| formula | space group | method | volume [Å³ per atom] | experiment |
|---|---|---|---|---|
| AgInSeS | I212121 | r2SCANh | 26.1 | - |
| CsBa2La4Al3Ti2Ta2O22 | P21/c | r2SCAN meta-GGA | 13.0 | - |
| tetragonal cadmium fluoride | P42/mnm | r2SCAN+rVV10 | 15.1 | CdF2 (Fm-3m): volume = 13.03 Å³/atom (diffraction) |
| Ca7CuZn8O16 | Pmn21 | GGA-PBEsol | 11.7 | - |
| rhombohedral BaMg6Al6Ti2O20 | R-3 | r2SCAN+U | 9.9 | - |
| monoclinic Li2SrCaCuPN4 | P21 | HSE06 hybrid DFT | 12.4 | - |
| hexagonal aluminum iodate | P63 | r2SCAN meta-GGA | 14.2 | - |
| trigonal Mg3C4H4I6 | P-3 | r2SCAN meta-GGA | 23.4 | - |
| Mg3Al | Pm-3m | r2SCAN meta-GGA | 20.6 | - |
| rhombohedral GaTi2CO2 | R-3m | r2SCAN meta-GGA | 11.4 | - |
| Re7MnB16 | P-6m2 | r2SCAN meta-GGA | 8.9 | - |
| Ca9Sb2Te6 | R-3 | r2SCAN+rVV10 | 34.3 | - |